{"formula": "Np2RbSe6Tl3", "sg": "C2/m", "xc": "r2SCAN+rVV10", "max. atomic-sphere spin moment ms [μB]": 3.05}
{"formula": "CeRhSe3", "sg": "Pnma", "xc": "r2SCAN", "convex hull distance ΔE_hull [meV per atom]": 0.0, "cohesive energy per atom [eV atom⁻¹]": 4.77, "ρ [g/cm3]": 7.28}
{"formula": "CuPd9V2", "sg": "P4/mmm", "xc": "r2SCAN", "Vzz(V) [×10²¹ V/m²]": -0.82, "ηQ(V)": 0.00, "abs(CQ) for V [MHz]": 1.03, "highest NQR transition frequency for V [MHz]": 0.220, "Vzz(Cu) [×10²¹ V/m²]": 0.78, "ηQ(Cu)": 0.00}
{"formula": "C2Cr2La", "sg": "I4/mmm", "xc": "r2SCAN", "max. atomic-sphere spin moment ms [μB]": 1.17}
{"formula": "K2PbCuF8", "sg": "P-1", "xc": "HSE06", "theoretical band gap [eV]": 3.91}
{"formula": "C12H8CdI2N4O", "sg": "P21", "xc": "r2SCAN+rVV10", "minimum carbon–hydrogen bond distance d_min [Å]": 1.08, "minimum carbon–nitrogen bond distance d_min [Å]": 1.30, "minimum carbon–oxygen bond distance d_min [Å]": 1.34, "NN C–C separation [Å]": 1.38, "minimum cadmium–nitrogen bond distance d_min [Å]": 2.36, "minimum cadmium–iodine bond distance d_min [Å]": 2.77}
{"formula": "Nb5PdRu6", "sg": "Immm", "case": "99Ru Mössbauer spectroscopy", "xc": "r2SCAN", "mean IS (vs. metallic Ru) [mm/s]": -0.04}
{"formula": "AuY2Zn3", "sg": "Fmmm", "xc": "r2SCAN", "Y-4d N(EF) per eV per Y atom": 1.02, "Au-5d N(EF) per eV per Au atom": 0.066, "Zn-3d N(EF) per eV per Zn atom": 0.010}
{"formula": "InRh4SnZn2", "sg": "P4/mmm", "xc": "r2SCAN", "Rh-4d N(EF) per eV per Rh atom": 0.20, "Zn-3d N(EF) per eV per Zn atom": 0.006, "In-5s N(EF) per eV per In atom": 0.021, "In-5p N(EF) per eV per In atom": 0.11, "Sn-5s N(EF) per eV per Sn atom": 0.016, "Sn-5p N(EF) per eV per Sn atom": 0.14}
{"formula": "H6Ni2ScTi", "sg": "Amm2", "xc": "r2SCAN", "Im ε_inter at ħω = 0.5 eV": 36, "Im ε_inter at ħω = 0.75 eV": 24, "Im ε_inter at ħω = 1 eV": 15, "Im ε_inter at ħω = 1.25 eV": 13, "Im ε_inter at ħω = 1.5 eV": 12, "Im ε_inter at ħω = 2 eV": 11}
{"formula": "Ba2Y2CuPtO8", "sg": "Pnma", "xc": "r2SCAN", "volume per atom [Å³ per atom]": 13.8, "measured": "volume = 13.83 Å³/atom (diffraction)"}
{"formula": "Ba3InSb3", "sg": "Pnma", "xc": "r2SCAN+rVV10", "mean Bader charge on barium atoms [e]": 1.30, "mean Bader charge on indium atoms [e]": 0.31, "mean Bader charge on antimony atoms [e]": -1.40}